Compound & Symmetry & System & Method & Remark & Result & observed \\
\hline
ordered PtGe$_{0.5}$Si$_{0.5}$ & Pmn2$_1$, orthorhombic & - & PBEsol & - & volume 15.6 Å³/atom & - \\
Sn4S3O & - & sheet & HSE06 & - & ionization energy 5.31 eV & - \\
AgCuS & Cmcm & (010) surface, 3.4 Å film & LAK & - & E$_{vac}$ − E$_{CBM}$ 3.78 eV & - \\
GaAlInB$_5$N$_8$ & Pm, monoclinic & - & r2SCAN & - & volume 8.3 Å³/atom & - \\
ordered CuS$_{0.5}$Se$_{0.5}$ & P3m1, trigonal & - & PET-MAD-S 1.6 (machine-learned potential) & - & Voigt–Reuss–Hill shear modulus 22.03 GPa; Hill-averaged Young's modulus 59.95 GPa; C$_{11}$ 107.9 GPa; C$_{12}$ 67.74 GPa; C$_{13}$ 36.04 GPa; C$_{33}$ 151.3 GPa & - \\
Hf$_3$TaC$_4$ & P4/mmm, tetragonal & point defect Mo$_{\mathrm{Ta}}$, on 1 of 4 sublattice sites & PBEsol & - & mean density of states in a window of roughly ±0.4 eV centred on E$_F$ 0.241 states/eV per atom & - \\
CuPt-ordered In$_{0.5}$Ga$_{0.5}$Sb(11$\bar{2}$0) surface & R3m, rhombohedral & 9.1 Å slab & PET-MAD-S 1.6+D3(BJ) (machine-learned potential) & - & specific surface energy 0.59 J m-2 & - \\
WC-type TaC & P-6m2 & (11-20) surface, 4.5 Å film & PBEsol & - & electron work function 4.16 eV & TaC (Fm-3m): work function 3.93 eV (298 K) \\
ordered Ge$_{0.75}$Si$_{0.25}$ & P1, triclinic & point defect As$_{\mathrm{Ge}}$ (site 1 of 9), on 1 of 27 sublattice sites & LDA & doubtful: it includes the strain energy of another functional's geometry & ΔE$_{sub}$ 0.63 eV & - \\
Mo & - & (001) film, about 8 Å thick, with Ag for the outermost Mo & PBEsol & - & average nearest-neighbour interatomic distance 2.744 Å; geometric thickness (center to center of the outermost atoms) 6.600 Å; d$_{NN}$ between a substituted site and the rest of the film 2.868 Å & - \\
SrAlGe(11$\bar{2}$0) surface & P$\bar{6}$m2, hexagonal & 8.6 Å slab & PBEsol & - & electron work function 3.83 eV & - \\
PdNiSi$_2$(010) surface & Pmn2$_1$, orthorhombic & 5.4 Å slab & r2SCAN & - & electron work function 5.00 eV & - \\
zinc-blende CdS & F-43m & - & PET-OMAD-S (machine-learned potential) & - & formation energy -0.63 eV per atom & formation enthalpy -147.6 kJ/mol (powder, 298 K, oxide melt drop solution calorimetry) \\
geikielite (MgTiO$_3$) & - & (0001)-oriented surface, 18.5 Å slab & HSEsol & - & theoretical E$_g$^dir 5.267 eV & bulk MgTiO3 (geikielite, R-3): band gap 3.7 eV \\
ordered NbMo$_{0.5}$W$_{1.5}$ & P3m1, trigonal & - & PBE & - & volume 16.6 Å³/atom & - \\
K$_4$AgAuAs$_2$ & C2/m, monoclinic & - & PBEsol & - & volume 28.8 Å³/atom & - \\
Ta$_2$CN & Imm2, orthorhombic & - & PBEsol & - & volume 10.9 Å³/atom & - \\
HfTi$_2$N$_2$O & I4mm, tetragonal & neutral point defect Ti$_{\mathrm{Hf}}$, 30 atoms per supercell, pure elements as reference & PET-OMat-S (machine-learned potential) & - & E$_{form}$ -0.10 eV & - \\
ordered HfS$_{0.5}$Se$_{0.75}$Te$_{0.75}$ & P3m1, trigonal & - & PBE+D3(BJ) & - & length of lattice vector a 3.743 Å; lattice constant c 24.96 Å & - \\
Rb2K2OBr2 & Imm2 & - & SevenNet-0 (machine-learned potential) & - & formation energy -1.52 eV per atom & - \\
NaCd(010) surface & Pmmn, orthorhombic & 10.5 Å slab & PBEsol & - & specific surface energy 0.32 J m-2 & - \\
WMoSe4 & Pm & - & SevenNet-0+D3(BJ) (machine-learned potential) & - & volume 20.1 Å³/atom & - \\
ordered MgHf$_{0.5}$Zr$_{0.5}$TiO$_5$ & Cm, monoclinic & - & SCAN & doubtful & average electron effective mass 3.00 m₀ & - \\
InI & - & two-dimensional crystal & LDA & - & E$_{vac}$ − E$_{CBM}$ 2.98 eV & - \\